First-principles data

Task: estimate the CHGNet 0.3.0 (machine-learned potential) result for ZrNi2Si2 (I4/mmm) (-1% biaxial strain in the (001) plane).
Answer: atomic volume 13.7 A^3/atom
Experiment gives unstrained ZrNi2Si2 (I4/mmm) a volume of 13.61 Å³/atom (diffraction).

Task: estimate the SOGGA result for C15 Ru2Pu.
Answer: density of states within about 0.2 eV of the Fermi energy 2.475 states/eV per atom, spin polarization around the Fermi energy 56.24 % and highest spin magnetic moment among all atomic sites 4.711 μ_B

Task: estimate the DFT (PBEsol) result for Fe2CoNiGe8 (Immm).
Answer: cell parameter a 6.081 Å, b lattice parameter 8.053 Å, c lattice constant 8.054 Å, density 6.823 g/cm³ and average nearest-neighbor distance 2.281 Å

Task: estimate the MACE-MPA-0 (machine-learned potential) result for the Ta-Nb-Rh compound Ta3Nb2Rh (P4/mmm) (+1.5% (001) biaxial strain).
Answer: atomic volume 17.9 A^3/atom